Computed values

phosphorus(III) bromide [P6$_3$], (0001) in-plane biaxial strain of -1%
functional: r²SCAN+D3(BJ)
V/N: 33.1 Å³ per atom

dialuminum trisulfide [R$\bar{3}$c], (0001) in-plane biaxial strain of -1.5%
functional: PBEsol
V/N: 16.8 Å³ per atom

LaAl$_2$Ge$_2$ [P$\bar{3}$m1]
functional: r2SCAN
V/N: 22.5 Å³ per atom
observed: volume = 22.43 Å³/atom (diffraction)

thallium bismuth disulfide [R$\bar{3}$m]
functional: WC
V/N: 26.1 Å³ per atom
observed: volume = 26.59 Å³/atom (295 K, diffraction)